DFT results

Within HSE06, orthorhombic WBi2O6 (Aea2) (-1% biaxial strain parallel to (100)) is found to have a volume of 13.9 Å³ per atom. In experiments on unstrained WBi2O6 (Pca21), the volume is 13.55 Å³/atom (diffraction).